Computed values

HSE06 hybrid DFT run on SrTaNO2 [Ima2], -4.5% biaxial strain in the (001) plane, other dimensions held finished: calculated band gap = 1.94 eV [expt.: unstrained SrTaNO2 (I4/mcm): optical gap 2.1 eV (powder, diffuse reflectance onset)]
r2SCAN meta-GGA run on orthorhombic ordered PbS₀.₅Se₀.₅ [Pmn2₁] finished: calculated band gap = 0.69 eV [expt.: PbS0.5Se0.5 (alloy, Fm-3m): band gap 0.33 eV (300 K)]
HSE06 hybrid DFT run on LaYO3 [P-6m2], -1.6% biaxial strain in the (0001) plane finished: calculated band gap = 3.14 eV
PBEsol+DMFT run on tetragonal FeCo₄Al₅ [P4/mmm] finished: calculated band gap = 0.00 eV
r2SCAN meta-GGA run on CsKAu2Cl8 [C2], +3% shear strain between [010] and [001] finished: calculated band gap = 2.16 eV
DFT (PBEsol) run on orthorhombic Ni₅In₃ [Cmmm], under biaxial strain of +1.6% in the (010) plane finished: calculated band gap = 0.00 eV
r2SCAN meta-GGA run on orthorhombic Pt₅Cu₂Al₇ [Cmmm] finished: calculated band gap = 0.00 eV
PBEsol+DMFT run on cubic MgNi₂Ga [Fm3̄m] finished: calculated band gap = 0.00 eV
B1WC run on orthorhombic CuAlTe₂ (copper aluminum ditelluride) [Pmn2₁] (remark: doubtful) finished: calculated band gap = 1.07 eV [expt.: CuAlTe2 (I-42d): band gap 2.06 eV]
mBJ run on rhombohedral CdIn₂SiO₆ [R3̄] finished: calculated band gap = 3.13 eV
r2SCAN meta-GGA run on tetragonal Al₇AsSb₆ [I4̄m2] finished: calculated band gap = 1.26 eV
evGW0@r²SCAN run on monoclinic CsNa₂TaSe₃O [Cm] finished: calculated band gap = 4.76 eV
HSE06 hybrid DFT run on rhombohedral TaMo₂N₃ [R32] finished: calculated band gap = 0.00 eV
HSE06@PBE run on orthorhombic NaAlZr₂O₆ [Pmm2] finished: calculated band gap = 3.99 eV
HSE06 hybrid DFT run on tetragonal Sr₃Al₂O₆ (tristrontium aluminate) [I4/mmm], under biaxial strain of +1.2% in the (100) plane finished: calculated band gap = 3.52 eV [expt.: unstrained Sr3Al2O6 (Pa-3): band gap 6.3 eV]
HISS run on Ni2Cu3 [Immm], +1% biaxial strain in the (100) plane finished: calculated band gap = 0.00 eV